DFT results

Q: What does r²SCAN+rVV10 give for Ir2AsO5 (P21/c, No. 14)?
A: The atomic volume is 11.7 Å^3/atom.

Q: What does r2SCAN meta-GGA give for BaCr5Fe3 (C2/m, No. 12)?
A: The atomic volume is 17.4 Å^3/atom.

Task: estimate the r²SCAN+U+rVV10 result for ScSiF7 (Imma, No. 74).
Answer: atomic volume 13.0 Å^3/atom

Q: What does r²SCAN+rVV10 give for Ru2SiO7 (P21)?
A: The atomic volume is 11.7 Å^3/atom.

Q: What does r2SCAN meta-GGA give for Y7Ge (P21/c, No. 14)?
A: The atomic volume is 31.6 Å^3/atom.

Task: estimate the r2SCAN meta-GGA result for YMoN2 (Pnma).
Answer: atomic volume 12.0 Å^3/atom

Q: What does HSE06 hybrid DFT give for LaYIrO5 (C2/m)?
A: The atomic volume is 14.2 Å^3/atom.

Task: estimate the r²SCAN+rVV10 result for Mo2PN4 (R-3m, No. 166).
Answer: atomic volume 9.8 Å^3/atom

Q: What does r²SCAN+rVV10 give for AuGaSiO5 (P21/c, No. 14)?
A: The atomic volume is 11.6 Å^3/atom.

Q: What does r2SCAN meta-GGA give for V3W5Cu2 (P4/nmm, No. 129)?
A: The atomic volume is 14.2 Å^3/atom.

Task: estimate the r²SCAN+U result for RbFeO2 (rubidium ferrite) (P21, No. 4).
Answer: atomic volume 18.9 Å^3/atom
Measurements on RbFeO2 (Pbca) find a volume of 16.86 Å³/atom (298 K, diffraction).

Q: What does r²SCAN+rVV10 give for GeAs2Se5 (P4/mmm, No. 123)?
A: The atomic volume is 21.5 Å^3/atom.